First-principles data

sulphur (space group P3_221), +3.6% [1-100]/[11-20] shear strain by r²SCAN+D3(BJ) (remark: without LO-TO splitting) → highest-frequency Γ mode without LO–TO splitting 508 1/cm [measured: unstrained S (Fddd): highest zone-centre phonon 476.8 cm⁻¹ (vibrational spectroscopy below 20 K)]
ditantalum silicide (space group I4/mcm), uniaxially strained by +2.4% along [100], zero transverse strain by MACE-MPA-0 (machine-learned potential) (remark: without LO-TO splitting) → highest-frequency Γ mode without LO–TO splitting 348 1/cm
Na2TeBr3Cl3 (space group Cm) by MACE-MPA-0 (machine-learned potential) (remark: without LO-TO splitting) → highest-frequency Γ mode without LO–TO splitting 254 1/cm
KTaO3 (space group Pm-3m) by r²SCAN+D3(BJ)-ATM (remark: without LO-TO splitting) → highest-frequency Γ mode without LO–TO splitting 537 1/cm [measured: highest zone-centre phonon 546 cm⁻¹ (single crystal, 300 K, hyper-Raman scattering)]
L12 ZrRh3 (space group Pm-3m), (111) in-plane biaxial strain of +3.6% by r²SCAN (remark: without LO-TO splitting) → highest-frequency Γ mode without LO–TO splitting 204 1/cm
BeZnSe2 (space group I-42d) by PBEsol (remark: without LO-TO splitting) → highest-frequency Γ mode without LO–TO splitting 524 1/cm
Ca3SiO (space group Imma), -2.4% uniaxial strain along [010] by r²SCAN (remark: without LO-TO splitting) → highest-frequency Γ mode without LO–TO splitting 438 1/cm
Sr2LaTaSe6 (space group R-3), in the Ba2LaTaSe6 lattice by r²SCAN (remark: without LO-TO splitting) → highest-frequency Γ mode without LO–TO splitting 233 1/cm
Ca4Mg (space group I4/m) by PET-OMAD-S (machine-learned potential) (remark: without LO-TO splitting) → highest-frequency Γ mode without LO–TO splitting 173 1/cm
D03 Fe3Ga (space group Fm-3m) by PBEsol (remark: doubtful; without LO-TO splitting) → highest-frequency Γ mode without LO–TO splitting 286 1/cm
Mg2CdZnTe4 (space group P-4m2), +3% biaxial strain in the (110) plane by r²SCAN (remark: without LO-TO splitting) → highest-frequency Γ mode without LO–TO splitting 288 1/cm
Ag2TeI4 (space group I4/m), (100) in-plane biaxial strain of -0.8% by r²SCAN (remark: without LO-TO splitting) → highest-frequency Γ mode without LO–TO splitting 135 1/cm
Ba2InAsO6 (space group Fm-3m) by PBEsol (remark: without LO-TO splitting) → highest-frequency Γ mode without LO–TO splitting 708 1/cm
CsRbBi2S4 (space group C2), +2.4% [100]/[010] shear strain by PBEsol (remark: without LO-TO splitting) → highest-frequency Γ mode without LO–TO splitting 297 1/cm
Y2In2Se5S (space group Cm) by PET-OMat-S+D3(BJ) (machine-learned potential) (remark: without LO-TO splitting) → highest-frequency Γ mode without LO–TO splitting 280 1/cm
KTlBa2Br6 (space group R3) by PBEsol (remark: without LO-TO splitting) → highest-frequency Γ mode without LO–TO splitting 130 1/cm
Ga2PSb (space group P-4m2) by r²SCAN (remark: without LO-TO splitting) → highest-frequency Γ mode without LO–TO splitting 328 1/cm
TiMo7 (space group P4/mmm), (001) in-plane biaxial strain of -3% by r²SCAN (remark: without LO-TO splitting) → highest-frequency Γ mode without LO–TO splitting 323 1/cm
Pb2HgSnS4 (space group Pmm2) by PET-MAD-S 1.6 (machine-learned potential) (remark: without LO-TO splitting) → highest-frequency Γ mode without LO–TO splitting 225 1/cm
Sr2BaIn (space group P4mm), in the Sr2BaAl lattice by PBEsol (remark: without LO-TO splitting) → highest-frequency Γ mode without LO–TO splitting 108 1/cm
strontium orthosilicate (space group I4/mmm) by MACE-MPA-0 (machine-learned potential) (remark: without LO-TO splitting) → highest-frequency Γ mode without LO–TO splitting 579 1/cm
In4PAsSb2 (space group Pmm2) by PBEsol (remark: without LO-TO splitting) → highest-frequency Γ mode without LO–TO splitting 279 1/cm
InAl6N7 (space group R3m), uniaxially strained by +1% along [0001], zero transverse strain by r²SCAN (remark: without LO-TO splitting) → highest-frequency Γ mode without LO–TO splitting 871 1/cm
ZrSi2CGe2 (space group Imm2), (100) in-plane biaxial strain of -1.5% by r²SCAN (remark: without LO-TO splitting) → highest-frequency Γ mode without LO–TO splitting 745 1/cm
magnesium hexafluorotitanate (space group C2/m) by r²SCAN (remark: without LO-TO splitting) → highest-frequency Γ mode without LO–TO splitting 672 1/cm
BaSrSnO4 (space group Cmcm) by r²SCAN (remark: without LO-TO splitting) → highest-frequency Γ mode without LO–TO splitting 752 1/cm
Zr2TaIn (space group P4/mmm) by PBEsol (remark: without LO-TO splitting) → highest-frequency Γ mode without LO–TO splitting 188 1/cm
SiSSe (space group C2/m), at 1 GPa by r²SCAN+D3(BJ) (remark: without LO-TO splitting) → highest-frequency Γ mode without LO–TO splitting 581 1/cm
La3Te2S (space group P-3m1) by PET-OMat-S (machine-learned potential) (remark: without LO-TO splitting) → highest-frequency Γ mode without LO–TO splitting 241 1/cm
wurtzite gallium(III) arsenide, +6.75% [0001]/[11-20] shear strain by PET-MAD-S 1.6 (machine-learned potential) (remark: without LO-TO splitting) → highest-frequency Γ mode without LO–TO splitting 263 1/cm [measured: GaAs (P63mc): highest zone-centre phonon 267 cm⁻¹ (nanostructure, Raman scattering at room temperature)]
BaCaBiAsO6 (space group R3) by r²SCAN (remark: without LO-TO splitting) → highest-frequency Γ mode without LO–TO splitting 675 1/cm
TlPbGaH6 (space group P3m1) by r²SCAN (remark: without LO-TO splitting) → highest-frequency Γ mode without LO–TO splitting 1552 1/cm